{"compound": "RhVO4", "space_group": "P43", "system": "gap: G0W0, wavelength: 365, period: 100, width: 30, height: 150", "method": "Meep, on r2SCAN+U with the gap of G0W0 from r2SCAN", "wire grid polarizer contrast ratio at 365 nm [dB]": 14.6, "wire-grid polarizer transmittance at 365 nm [%]": 70}
{"compound": "2Ha-TaSe2", "method": "r²SCAN", "D_calc [g/cm^3]": 8.01, "measured": "density = 8.66 g/cm³ (2H)"}
{"compound": "LiAgIn2Te4", "space_group": "No. 121", "system": "temperature: 300", "method": "r²SCAN", "lattice contribution to the c-axis thermal conductivity at 300 K from Boltzmann transport theory at the r2SCAN level [W/m-K]": 2.03}
{"compound": "Cs3Na3Be3(BO3)4", "space_group": "No. 160", "method": "GGA-PBEsol", "calculated band gap [eV]": 2.80}
{"compound": "In2S3", "space_group": "No. 141", "method": "HSE", "volume [Å³ per atom]": 24.0, "measured": "volume = 23.49 Å³/atom (293 K, diffraction)"}
{"compound": "TiTa3", "space_group": "No. 225", "method": "r²SCAN", "modulus of rigidity (G) [GPa]": 43, "E [GPa]": 118}
{"compound": "BaSnS3", "space_group": "Pnma", "system": "carriers: electrons, per-atom: 0.05", "method": "r²SCAN", "Tc at 0.05 e/atom electron doping (r2SCAN) [K]": 3.3, "superconducting critical temperature Tc at an electron doping of 0.05 per atom (anisotropic theory, r2SCAN) [K]": 3.1, "r2SCAN electron-phonon coupling constant λ at a doping of 0.05 electrons per atom": 0.57, "ω_log (r2SCAN, electron doping of 0.05 e/atom) [meV]": 16.6}
{"compound": "Hg2TeF5", "space_group": "No. 42", "method": "r2SCAN+rVV10", "E_f [eV per atom]": -1.78}
{"compound": "Ta2In2CS2", "space_group": "No. 166", "method": "vdW-DF3-opt2", "energy above the convex hull of competing phases [meV per atom]": 4, "D(EF) [per eV per atom]": 0.34}
{"compound": "BiRhSe", "space_group": "No. 198", "system": "(210) face", "method": "r2SCAN+rVV10", "surface energy [J/m²]": 1.11}
{"compound": "PbCd2TiO6", "space_group": "No. 146", "method": "r²SCAN", "net magnetic moment μ [μB per atom]": 0.00}
{"compound": "La2Cu2O5", "space_group": "No. 55", "method": "r2SCAN+U", "frequency of the lowest Γ-point optical mode [1/cm]": 57}
{"compound": "Sc3CoRu3In", "space_group": "No. 166", "system": "(10-11) face", "method": "r²SCAN", "surface energy [J/m²]": 1.87}
{"compound": "CaHf5TiTaCo7Sb7As", "space_group": "R3m", "method": "GGA-PBEsol", "net magnetic moment μ [μB per atom]": 0.00}
{"compound": "TiS2", "space_group": "No. 122", "method": "HSE", "net magnetic moment μ [μB per atom]": 0.00}
{"compound": "NaSrLaZn3O6", "space_group": "No. 19", "method": "r²SCAN", "r2SCAN-BTE κl ∥ a at 300 K [W/m-K]": 2.51, "lattice contribution to the thermal conductivity along b at 300 K (Boltzmann transport, r2SCAN meta-GGA) [W/m-K]": 2.34, "lattice contribution to the c-axis thermal conductivity at 300 K from Boltzmann transport theory at the r2SCAN level [W/m-K]": 1.99, "r2SCAN BTE mean free path Λ50 at 50% thermal conductivity accumulation at 300 K [nm]": 24.5, "directionally averaged lattice thermal conductivity κl at 300 K for a monoisotopic composition (Peierls–Boltzmann equation, r2SCAN) [W/m-K]": 2.30, "4ph scattering rate Γ_4ph normalised by the total rate for heat-carrying modes at 300 K (BTE with r2SCAN force constants) [%]": 9.8}